| crystal | symmetry | case | expt. | method | remark | result |
|---|---|---|---|---|---|---|
| C₁₂H₁₄N₄O₆Cd | P-1, triclinic | - | - | rVV10 | - | lowest optical phonon at the zone centre (negative if imaginary) 29.30 cm⁻¹ |
| Co₂NiSn intermetallic | P4/mmm, tetragonal | keeping the Pd₂NiSn lattice | - | GAM | doubtful | lowest optical phonon at the zone centre (negative if imaginary) 89.60 cm⁻¹ |
| copper zinc tin sulfide (Cu₂ZnSnS₄) | Fmm2, orthorhombic | - | Cu2ZnSnS4 (I-4): volume = 20.02 Å³/atom (293 K, diffraction) | DFT (PBEsol) | - | volume 19.4 Å³ per atom |
| SnZnSeTe | R3m | - | - | DFT (LDA) | doubtful: the gap is so narrow that the bands may be crossed or inverted | calculated smallest direct gap 0.281 eV |
| SiH8 | I-4m2 | at 1 GPa | - | DFT (LDA) | - | volume 7.8 Å³ per atom |
| Mn3FePb2F12 | C2 | - | - | SevenNet-l3i5 (machine-learned potential) | - | shear modulus (Hill average) 20.44 GPa; Young's modulus (Hill average) 55.33 GPa; Poisson's ratio (Hill average) 0.353; longitudinal speed of sound in a polycrystal 4.265 km/s; transverse speed of sound in a polycrystal 2.030 km/s; elastic Debye temperature 269.5 K |
| RuCoPtPd | Pmmm | on the lattice of FeCoPtPd | - | DFT (r2SCAN) | - | density of states within about 0.2 eV of the Fermi level 0.913 states/eV per atom; mean Fermi velocity 3.663 10⁵ m/s; spin polarisation near the Fermi level -22.92 %; largest spin moment on one atom 2.128 μB |
| scandium silver copper fluoride (ScAgCu₂F₈) | I-4, tetragonal | - | - | DFT (r2SCAN) | - | net moment 0.17 μB per atom |
| C₄H₁₂F₄O₂Se₂Sn₂ | P-1, triclinic | ε_[100] = +1.2%, uniaxial | - | HSE06+D3 | - | lattice constant a 5.929 Å; lattice constant b 7.610 Å; lattice constant c 7.929 Å; density 2.915 g/cm³; mean distance to the nearest neighbour 1.409 Å; shortest distance from O to its first shell of neighbours 1.713 Å |
| Cs₃O₂PS₂ | Imm2, orthorhombic | - | - | DFT (PBEsol) | doubtful | hole mass (harmonic mean over directions) 1.464 m_e |
| ZrWN2 | P-6 | - | - | TPSS | - | volume 11.8 Å³ per atom |
| Mg3Al2SiO8 | Cm | - | - | DFT (PBEsol) | - | hole mass (harmonic mean over directions) 3.694 m_e |
| zinc aluminum tin nitride (ZnAl₂SnN₄) | I-42m, tetragonal | - | - | optPBE-vdW | - | elastic constant C13 125.9 GPa; elastic constant C33 233.5 GPa; elastic constant C44 125.7 GPa; Poisson's ratio (Hill average) 0.266; longitudinal speed of sound in a polycrystal 7.474 km/s; transverse speed of sound in a polycrystal 4.218 km/s |
| TiPtAu7 | Imm2 | - | - | SG4 | doubtful: it relaxed to a cell whose proportions differ from the given one's by over 8% | density of states within about 0.2 eV of the Fermi level 0.795 states/eV per atom |
| bromellite (BeO) | - | - | a = 2.698, c = 4.38 Å (hexagonal), density = 3000 kg/m³, or 3 g/cm³ (300 K) | DFT (PBEsol) | - | lattice constant a 2.696 Å; lattice constant c 4.378 Å; density 3.014 g/cm³; mean distance to the nearest neighbour 1.646 Å |
| tin lead arsenide (SnPbAs₂) | R3m, rhombohedral | - | - | r²SCAN+rVV10 | - | lattice constant a 3.979 Å; lattice constant c 21.87 Å; density 7.907 g/cm³; mean distance to the nearest neighbour 2.891 Å; shortest distance from Sn to its first shell of neighbours 2.832 Å; longest distance from Sn to its first shell of neighbours 2.928 Å |